First-principles data

cobalt aluminate spinel by HSE06 hybrid DFT → total magnetic moment per atom 0.00 μB/atom
ordered Mg0.25Cd0.125Zn0.625O (Cm, #8), ε_biax = +1% in the (001) plane by r2SCAN meta-GGA → hole effective mass (harmonic mean over directions) 0.865 mₑ, E_strained − E_unstrained 1.201 meV atom⁻¹, average in-plane stress (tensile positive) 1.603 GPa
Na3AlCSe (Ima2, #46), ε_biax = +2% in the (001) plane by DFT-LDA → hole effective mass (harmonic mean over directions) 1.756 mₑ
sodium ferrate (Cmcm, #63), under biaxial strain of -2.4% in the (001) plane, other dimensions fixed by DFT (PBE) → mean nearest-neighbor separation 1.845 Å, shortest Fe–neighbor distance in the first coordination shell 1.640 Å, longest Fe bond length in the first coordination shell 1.662 Å
NaCl-type zinc telluride by DFT (PBE) (remark: without LO-TO splitting) → highest optical phonon frequency at Γ 62 cm-1 [experimental value: ZnTe (zinc blende, F-43m): highest zone-centre phonon = 177 cm⁻¹ (single crystal, 300 K, off-resonance Raman)]
rock-salt indium nitride (Fm-3m, #225) by DFT-LDA → K0 189 GPa [experimental value: bulk modulus = 170 GPa (rocksalt)]
Ga2Al2N3As (P3m1, #156) by PBE+D4 → cell volume per atom 13.2 Å3/atom
CrMnV2O8 (C2/m) by DFT (PBE) → total magnetic moment per atom 0.58 μB/atom
6H-ZnS (P63mc), started as P63mc by HSEsol → calculated E_gap 3.26 eV [experimental value: band gap = 3.84 eV (6H)]
CuAu-ordered GaSb0.5As0.5 (P-4m2, #115) by B3LYP → calculated E_gap 0.90 eV [experimental value: GaSb0.5As0.5 (alloy, F-43m): band gap = 0.81 eV]
lead oxalate (P-1, #2), ε_biax = -0.5% in the (001) plane by rev-vdW-DF2 → cell volume per atom 13.1 Å3/atom
Y2PTe2S (P-3m1), at 2 GPa by PET-OMat-S (machine-learned potential) → cell volume per atom 24.0 Å3/atom